With DD-r2SCANH with spin-orbit coupling, we obtain for cubic LiGaRh4O8 (F-43m) a computed band gap of 2.7 eV.
Calculations on CaAl2Si2-type BaCd2As2 (P-3m1) with HSE yield a computed band gap of 1.0 eV. When BaCd2As2 (P-3m1) is measured, the band gap is 0.73 eV (powder, photoluminescence).